Within sX-LDA, a 2D sheet of PtS2 (space group P63mc) (4 layers thick) is found to have an absorptance of the freestanding film at 589 nm of 19.00 % and an absorptance of the freestanding film at 193 nm of 14.58 %. Within r²SCAN, the Hf_Ga defect in V2GaC (space group P63/mmc) (1/8 substitution) is found to have a density of states within about 0.4 eV of the Fermi energy of 0.573 states/eV per atom. A (100)-oriented surface of stannite Cu2FeSnS4 (10.8-Å-thick slab) was studied in PBEsol (remark: not the ground state), where its density of states within about 0.2 eV of the Fermi energy equals 0.509 states/eV per atom, its spin polarization ratio near the Fermi energy equals -2.14 % and its largest local magnetic moment (spin contribution) equals 2.855 μ_B. Within r²SCAN, VCo3Ni2 (space group C2/m) (remark: doubtful: the cell and its end members may not have kept one structure) is found to have an excess enthalpy over a mechanical mixture of C2/m VNi5 and C2/m VCo5 of 12.37 meV per atom. Within HSE06, the Br_Cl defect in Fr2PtCl6 (space group Fm-3m) (1/24 substitution) is found to have a theoretical max. energy gap near EF of 3.218 eV and a theoretical E_LUMO − E_HOMO of 3.218 eV. Within r²SCAN, CaCuIn4 (space group P21/m) is found to have a density of states within about 0.4 eV of the Fermi energy of 0.289 states/eV per atom. The V_S^{0} defect (site 1 of 4) in SnPtS4 (space group P-3m1) (pure-element reservoirs, 36-atom supercell) was studied in r²SCAN+D3(BJ), where its E_form equals 2.01 eV. Sb substituting for Se in a sheet of HgTeSe2 (1 in 24) was studied in PBEsol, where its total magnetic moment per cell equals 1 μ_B and its largest local magnetic moment (spin contribution) equals 0.086 μ_B. Within PBEsol, Ta3NbW4 (space group I4mm) is found to have a density of states within about 0.4 eV of the Fermi energy of 0.674 states/eV per atom and an excess enthalpy over a mechanical mixture of P4/nmm NbW and P4/nmm TaW of -0.331 meV per atom. Within HSE06, a neutral La vacancy in La2Pt2Au (space group P4/mbm) (30-atom cell) is found to have a density of states within about 0.4 eV of the Fermi energy of 0.401 states/eV per atom. The V_Sr^{0} defect (site 1 of 2) in Sr8Sb5Te (space group I-4) (pure-element reservoirs, 28-atom supercell) was studied in GAM (remark: doubtful: it includes the strain energy of another functional's geometry), where its E_form equals 2.13 eV. Within r²SCAN, a (100)-oriented surface of Rb3NiO2 (space group P42/mnm) (12.5-Å-thick slab) is found to have a net magnetization of 0.21 μ_B/atom. The Si_Ti defect in delta′-Ti2N (1/20 substitution) was studied in r²SCAN+SOC (remark: doubtful: it includes the strain energy of another functional's geometry), where its substitutional energy equals 3.20 eV. A (010)-oriented surface of BaIn2Ga (space group Amm2) (12.6-Å-thick slab) was studied in HSE06 (remark: doubtful: it includes the strain energy of another functional's geometry), where its surface energy per unit area equals 0.43 J m-2. Within EAM (force field), a (001)-oriented surface of Au2Cu (space group I4/mmm) (5.7-Å-thick slab) is found to have a surface energy per unit area of 1.11 J m-2. The V_Sb^{0} defect in ScAg2Sb (space group P4/mmm) (pure-element reservoirs, 32-atom supercell) was studied in rev-vdW-DF2 (remark: doubtful: it includes the strain energy of another functional's geometry), where its E_form equals 2.32 eV. SnSbTe3 (space group P21/m) was studied in BEEF-vdW, where its density of states within about 0.4 eV of the Fermi energy equals 0.496 states/eV per atom. In substituting for Si in Y2Pt4Ga3Si (space group P-4m2) (1 in 4) was studied in PBEsol, where its substitutional energy equals 0.92 eV. A 2D sheet of Ca2MnI6 (space group R-3) (2 layers thick) was studied in LDA, where its largest local magnetic moment (spin contribution) equals 4.296 μ_B. Within PBEsol, a (11-20)-oriented surface of PbVAsO6 (space group P312) (7.5-Å-thick slab) is found to have a valence band maximum below the vacuum level of 6.88 eV. A (110)-oriented surface of AgInBi (space group F-43m) (9.6-Å-thick slab) was studied in PBEsol+D3(BJ), where its work function φ equals 4.15 eV. A neutral Ni-on-Zn antisite (site 1 of 5) in Y2NiZn7 (space group P-4m2) (30-atom cell, from the pure elements) was studied in LDA (remark: doubtful: it includes the strain energy of another functional's geometry), where its E_form equals 0.33 eV. Within r²SCAN+D3(BJ), Mg substituting for Sc in ScNb2Al (space group P4/mmm) (1 in 8) is found to have a density of states within about 0.4 eV of the Fermi energy of 0.777 states/eV per atom. AlGa3S4I4 (space group Cm) was studied in LDA, where its direction-averaged hole mass mh (harmonic mean) equals 0.791 m_0. Within AM05, the Sb_Te defect in CsRbHgTe (space group F-43m) (1/8 substitution) (remark: doubtful: it includes the strain energy of another functional's geometry) is found to have a substitutional energy of 2.33 eV. Within HSE06, the V_Zn^{0} defect (4-fold site) in MgZn3Si2O8 (space group Imm2) (pure-element reservoirs, 28-atom supercell) (remark: doubtful: it includes the strain energy of another functional's geometry) is found to have an E_form of 6.41 eV. In the lab, BaCu2Se2 (Pnma) shows an optical gap of 1.8 eV (roughly, at room temperature, by optical transmission and diffuse reflectance, on a polycrystal). Within HSE06, BaCu2Se2 (space group Pnma) is found to have a theoretical lowest direct band-gap energy E_dir of 1.653 eV. Within PET-OMat-S (machine-learned potential), Hg8N4I3Cl (space group P-3m1) is found to have a ΘD (elastic) of 159.1 K. A (100)-oriented surface of Sr2Mn3As2O2 (space group I4/mmm) (3.9-Å-thick slab) was studied in PET-OMat-S (machine-learned potential), where its surface energy per unit area equals 0.79 J m-2. A (100)-oriented surface of BaNi3Ga2 (space group P-1) (8.2-Å-thick slab) was studied in HSEsol, where its theoretical electronic band gap equals 0.00 eV. Within PBEsol, Cd8Zn2S2Te5Se3 (space group C2) is found to have a ΔHf of -0.47 eV atom⁻¹. Within rVV10, Mn substituting for Cu in CuAsSe2 (space group Pnma) (6.25% Mn) (remark: doubtful: the moment doesn't fit the electron count, so bands are partly filled on this k-mesh) is found to have a total magnetic moment per cell of 4.853 μ_B and a largest local magnetic moment (spin contribution) of 4.040 μ_B.